Within Stillinger-Weber (force field), Zn6S2SeTe3 (P3m1, #156) is found to have an atomic volume of 24.7 A^3/atom.
TaMoRuRh5 (Pmm2, #25) was studied in SevenNet-0 (machine-learned potential), where its atomic volume equals 14.8 A^3/atom.
Within DFT (LDA), BaPbIrGe2 (I4mm, #107) is found to have an atomic volume of 22.7 A^3/atom.
In experiments on WSe2 (P63/mmc), the volume is 20.26 Å³/atom (diffraction). 1T-tungsten diselenide was studied in vdW-DF-C09, where its atomic volume equals 20.3 A^3/atom.
W2Ta3Ni (P4/mmm, #123) was studied in DFT (LDA), where its atomic volume equals 15.4 A^3/atom.
Ag2AlGaSe4 (I-4, #82) ((001) plane strained biaxially by -0.8%) was studied in DFT-r2SCAN, where its atomic volume equals 24.6 A^3/atom.
Experiment gives C6H6N2OS2 (P21) a volume of 11.79 Å³/atom (203 K, diffraction). Within vdW-DF, C6H6N2OS2 (P21, #4) is found to have an atomic volume of 12.3 A^3/atom.
Li2BaCd2Ge2 (R-3m, #166) was studied in CHGNet 0.3.0 (machine-learned potential), where its atomic volume equals 23.7 A^3/atom.
As measured, C2H6N4O2 (P21/c) has a volume of 8.79 Å³/atom (293 K, diffraction). Within r²SCAN+rVV10, C2H6N4O2 (P21/c, #14) is found to have an atomic volume of 8.0 A^3/atom.
Within DFT-PBEsol, Sn2Ge2SSe3 (I4/mmm, #139) (external pressure of 3 GPa) is found to have an atomic volume of 22.4 A^3/atom.
SiH8 (I-4m2, #119) was studied in PET-OMAD-S+D3(BJ) (machine-learned potential), where its atomic volume equals 9.7 A^3/atom.
C6H4Se4 (P21/c, #14) was studied in HSE06+D3, where its atomic volume equals 16.1 A^3/atom.
Within DFT-r2SCAN, PbCd3S4 (Pm, #6) ((001) plane strained biaxially by +0.75%) is found to have an atomic volume of 27.3 A^3/atom.
Experimentally, C4H12Cl2CoN20 (P4nc) at ambient pressure has a volume of 10.23 Å³/atom (153 K, diffraction). Within DFT-PBEsol, C4H12Cl2CoN20 (P4nc, #104) (external pressure of 8 GPa) is found to have an atomic volume of 8.1 A^3/atom.
Within DFT-r2SCAN, YRuIr (Imma) (-1.2% biaxial strain in the (001) plane) is found to have an atomic volume of 17.6 A^3/atom.
Within DFT-r2SCAN, Cu3AlGa2Te6 (P31m) is found to have an atomic volume of 27.6 A^3/atom.
Within MACE-MPA-0 (machine-learned potential), Nb7Ru (Im-3m, #229) is found to have an atomic volume of 17.5 A^3/atom.
Within DFT-r2SCAN, Ga2Mg5Bi (I4/mmm, #139) ((001) plane strained biaxially by +1.6%) is found to have an atomic volume of 21.9 A^3/atom.
Within DFT-r2SCAN, SnSi3O8 (C2, #5) is found to have an atomic volume of 16.1 A^3/atom.
SnPb5SeTe5 (Pm) was studied in DFT-r2SCAN, where its atomic volume equals 33.7 A^3/atom.
Sr3Mg2Li2As4 (P-3m1) was studied in DFT-PBEsol, where its atomic volume equals 23.8 A^3/atom.
Within MACE-MPA-0+D3(BJ) (machine-learned potential), Sr3HfGeO7 (I4mm, #107) is found to have an atomic volume of 13.6 A^3/atom.
Within MACE-MPA-0 (machine-learned potential), PtCu5Al4 (P3m1, #156) is found to have an atomic volume of 13.9 A^3/atom.
C2N2O6S2 (C2/c, #15) (external pressure of 3 GPa) was studied in rVV10, where its atomic volume equals 11.5 A^3/atom.
FePt2Ni (P4/mmm) (+1.5% biaxial strain in the (001) plane) was studied in DFT-r2SCAN, where its atomic volume equals 13.7 A^3/atom.
Sc4RhNi2Zn (R-3m) was studied in SevenNet-0 (machine-learned potential), where its atomic volume equals 16.9 A^3/atom.
Within PET-OMat-S (machine-learned potential), Ga6NP5 (P3m1) (+0.5% biaxial strain in the (0001) plane) is found to have an atomic volume of 19.5 A^3/atom.
Within DFT-r2SCAN, Ir2Ni (P-3m1, #164) ((11-20) plane strained biaxially by -0.75%) is found to have an atomic volume of 13.0 A^3/atom.
In the lab, unstrained Ti2N (P42/mnm) shows a volume of 12.37 Å³/atom (diffraction). Within DFT-HSE06, epsilon-dititanium nitride (uniaxially strained by -4.5% along [001]) is found to have an atomic volume of 11.8 A^3/atom.
When unstrained Au3Cu (Pm-3m) is measured, the volume is 17.07 Å³/atom (diffraction). Au3Cu (Pm-3m, #221) ((111) plane strained biaxially by +1%) was studied in DFT-r2SCAN, where its atomic volume equals 16.3 A^3/atom.
Within SevenNet-l3i5 (machine-learned potential), TiMoCo6 (P-6m2) is found to have an atomic volume of 11.5 A^3/atom.
Within DFT-HSE06, SbGaF6 (R-3, #148) is found to have an atomic volume of 15.8 A^3/atom.